DFT results

Within rev-vdW-DF2, ordered GeSe<sub>0.75</sub>Te<sub>0.25</sub> (Pm, #6) (under biaxial strain of -2.4% in the (001) plane) is found to have a volume of 24.0 Å³/atom.
ReB (Cmcm, #63) was studied in PET-OMAD-S (machine-learned potential), where its volume equals 10.0 Å³/atom.
Within DFT-PBE, LiNbS<sub>2</sub> (P-6m2, #187) (under biaxial strain of -1% in the (0001) plane) is found to have a volume of 16.2 Å³/atom. Experiment gives unstrained LiNbS2 (P63/mmc) a volume of 15.49 Å³/atom (diffraction).
Within SevenNet-l3i5 (machine-learned potential), LaFeO<sub>3</sub> (R-3c, #167) is found to have a volume of 12.5 Å³/atom. As measured, LaFeO3 (Pnma) has a volume of 12.11 Å³/atom (diffraction).
Within PET-MAD-S 1.6+D3(BJ) (machine-learned potential), Ga<sub>5</sub>Al<sub>2</sub>P<sub>2</sub>As<sub>5</sub> (R3m, #160) (-1.5% uniaxial deformation along [1-100]) is found to have a volume of 21.6 Å³/atom.
TaNbO5 (Pmc21) (+1.5% biaxial strain in the (010) plane) was studied in DFT-PBE, where its volume equals 18.3 Å³/atom.
AuCu3-type ThSn3 (Pm-3m) (-3% biaxial strain in the (001) plane) was studied in DFT-r2SCAN, where its volume equals 26.2 Å³/atom. Experimentally, unstrained ThSn3 (Pm-3m) has a volume of 26.31 Å³/atom (diffraction).
Within MACE-MPA-0+D3(BJ) (machine-learned potential), ordered Mg<sub>0.5</sub>Zn<sub>0.5</sub>Cl<sub>2</sub> (P2/m, #10) is found to have a volume of 21.9 Å³/atom.
Within optB88-vdW, InGa3Se2S2 (P3m1) is found to have a volume of 25.5 Å³/atom.
Within PBE+D3(BJ), Sb2Te3 (Pnma) (-2.4% uniaxial strain along [001]) is found to have a volume of 31.5 Å³/atom. Experiment gives unstrained Sb2Te3 (R-3m) a volume of 31.97 Å³/atom (302 K, diffraction).
AlB<sub>2</sub>P<sub>3</sub> (P-3m1, #164) was studied in r2SCAN+D3(BJ), where its volume equals 16.0 Å³/atom.
Within PET-OMat-S+D3(BJ) (machine-learned potential), Al<sub>6</sub>TeO<sub>12</sub> (R-3, #148) is found to have a volume of 9.2 Å³/atom.
RbInZr<sub>2</sub>O<sub>6</sub> (I-42m, #121) (pressurized to 2 GPa) was studied in DFT-PBE, where its volume equals 13.6 Å³/atom.
ordered Sc<sub>0.6</sub>In<sub>0.4</sub>N (R-3m, #166) (under biaxial strain of +2.4% in the (0001) plane) was studied in DFT-PBEsol, where its volume equals 12.2 Å³/atom.
cubic Cs<sub>3</sub>Sb (pressurized to 1.5 GPa) was studied in PET-OMAD-S (machine-learned potential), where its volume equals 41.4 Å³/atom.
TiWN2 (R-3m) (at 3 GPa) was studied in DFT-PBE, where its volume equals 9.8 Å³/atom.
Y2Zr2O7 (Fd-3m) (-0.8% biaxial strain in the (001) plane) was studied in r2SCAN+rVV10, where its volume equals 12.9 Å³/atom.
Sc<sub>4</sub>GeTe<sub>7</sub> (P-3m1, #164) was studied in DFT (LDA), where its volume equals 27.7 Å³/atom.
Hf<sub>2</sub>ZrBC<sub>2</sub> (P3m1, #156) (-1% uniaxial deformation along [0001]) was studied in DFT-PBE, where its volume equals 13.1 Å³/atom.
YSc5N6 (Pmmm) (-3% biaxial strain in the (001) plane) was studied in MACE-MPA-0 (machine-learned potential), where its volume equals 11.5 Å³/atom.
Within MACE-MPA-0 (machine-learned potential), h-MgO is found to have a volume of 11.2 Å³/atom. In the lab, MgO (Fm-3m) shows a volume of 9.34 Å³/atom (diffraction).
Ca2GeO4 (P21/c) was studied in MACE-MPA-0 (machine-learned potential), where its volume equals 14.9 Å³/atom. Experiment gives Ca2GeO4 (Pnma) a volume of 14.46 Å³/atom (295 K, diffraction).
Cs<sub>2</sub>Ga<sub>2</sub>SO<sub>3</sub> (R-3m, #166) was studied in DFT-PBE, where its volume equals 22.9 Å³/atom.
Within EAM (force field), Ti2Ag (I4/mmm) (at 3 GPa) is found to have a volume of 17.4 Å³/atom.
BiCoO<sub>3</sub> (R3c, #161) (under biaxial strain of -1% in the (0001) plane) was studied in DFT (LDA), where its volume equals 10.6 Å³/atom.
Within DFT-r2SCAN, HfZrO4 (P21212) is found to have a volume of 12.3 Å³/atom.
Within DFT-r2SCAN, Zn2SeTe (R3m) is found to have a volume of 25.6 Å³/atom.
KNbS<sub>3</sub> (R3m, #160) was studied in DFT-PBE, where its volume equals 24.2 Å³/atom.
Within DFT (LDA), Y<sub>3</sub>ScCu<sub>4</sub> (Im-3m, #229) (under biaxial strain of +1.5% in the (001) plane) is found to have a volume of 18.6 Å³/atom.
Mo6InAs (Pm-3) was studied in PET-OMAD-S (machine-learned potential), where its volume equals 15.5 Å³/atom.
Within DFT-PBEsol, W<sub>5</sub>Mo<sub>2</sub>N<sub>7</sub> (P-6m2, #187) is found to have a volume of 10.1 Å³/atom.
Within DFT-PBEsol, corundum-type Ga<sub>2</sub>O<sub>3</sub> (under biaxial strain of +2.4% in the (0001) plane) is found to have a volume of 10.0 Å³/atom. Measurements on unstrained Ga2O3 (C2/m) find a volume of 10.44 Å³/atom (273 K, diffraction).